Cl3NbSe [P2/c]
functional: r²SCAN+D4
cell volume per atom: 25.4 Å3/atom
expt.: volume = 25.03 Å³/atom (293 K, diffraction)